Computed values

Experiment gives Ba3V4O13 (C2/c) a highest zone-centre phonon of 967 cm⁻¹ (powder, nanostructure, Raman). Calculations on Ba3V4O13 (space group C2/c) with r2SCAN meta-GGA (remark: without LO-TO splitting) yield a highest phonon wavenumber at q = 0 (without LO–TO splitting) of 968 cm-1. Calculations on Clᵢ in Ti₃NbC₂ (space group R3̄m) with DFT-LDA yield an interstitial chlorine binding energy of 1.98 eV, a volume change on inserting one Cl atom of 12.4 Å3 and a change in total magnetic moment of the cell on adding one Cl atom of 0.00 μ_B. With the study of a defect (r2SCAN, along one configuration coordinate), we obtain for Pt on Ag's site in Ag3SbS4 (space group Pmn21) a full width at half-maximum (FWHM) of the defect-related PL band at 300 K of 0.22 eV and a Huang-Rhys factor of the defect of 6.7. Calculations on the (100) surface of BaGaAlS₄ (space group P4/nbm) with r2SCAN+rVV10 yield an E_vac − E_VBM of 6.50 eV. Calculations on the (121) surface of Zr2O (space group Pbcn) with r2SCAN meta-GGA yield a work function φ of 3.60 eV. With r2SCAN+rVV10, we obtain for BaCaPrBiO6 (space group P-1) (remark: 4f moments left out) a magnetic moment of 0.00 Bohr magnetons per atom. Calculations on ordered InTe₀.₅Se₀.₅ (space group P6̄m2) (start: HSE06) with G₀W₀@HSE06 (with r2SCAN's spin-orbit coupling added) yield a spin-orbit-corrected minimum direct gap from HSE06-based G₀W₀ of 0.95 eV and a minimum direct gap minus fundamental gap (G0W0 on HSE06, with spin-orbit coupling) of 0.00 eV. When BaO (Fm-3m) is measured, the density is 5.992 g/cm³ (rock salt, 298 K, X-ray density) and the cohesive energy is 5.09 eV per atom. With r2SCAN meta-GGA, we obtain for rock-salt barium oxide (space group Fm3̄m) a density ρ of 5.98 g/cm^3, a formation energy with respect to competing phases of -511 meV/atom and a cohesive energy of 5.20 eV per atom. Experiment gives ZnSiP2 (I-42d) a smallest direct gap of 3.03 eV (80 K, thermoreflection). Experiment gives ZnSiP2 (chalcopyrite, I-42d) a density of 3.391 g/cm³ (X-ray). With HSEsol, we obtain for chalcopyrite ZnSiP2 (space group I-42d) (no spin) a calculated minimum direct band gap of 1.87 eV and a density ρ of 3.45 g/cm^3. With HSEsol, we obtain for MnIn₃₁O₃₂ (space group I4mm) a cell volume per atom of 17.6 Å^3/atom. With the study of a defect (r2SCAN, against HSE06's band edges, with one trapped carrier's self-interaction removed), we obtain for Ge_As in SbO(AsO₄) (space group P2₁2₁2₁) a formation energy of the defect with the Fermi level at mid-gap, under growth conditions that favour it of 1.65 eV. Calculations on the (101) surface of Be₂Sn₂AsP₃ (space group C2) with r2SCAN meta-GGA yield a surface energy of 0.98 J/m2. Experimentally, Zr5Si3 (P63/mcm) has a formation enthalpy of -576.1 kJ/mol (hexagonal). Calculations on Mn5Si3-type Zr₅Si₃ with r2SCAN meta-GGA yield an E_form of -0.87 eV per atom. With r2SCAN meta-GGA, we obtain for the (201) surface of La₃NbO₇ (space group Cmcm) a surface energy of 1.12 J/m2. Calculations on Gd2WO6 (space group P212121) with r2SCAN+U (remark: the magnetic order is undecided) yield a largest atomic magnetic moment of 6.87 μ_B, a μ0M of 0.00 T and a min(E_non-FM) − EFM of -1 meV per magnetic atom. With a calculation of Ce³⁺'s light (r2SCAN+U ΔSCF and a learned potential's force constants), we obtain for Ca₄MgAl₂Si₃O₁₄ (space group P1) (site: Ca1) a Ce³⁺ emission bandwidth at 300 K (each of the two bands) of 254 meV.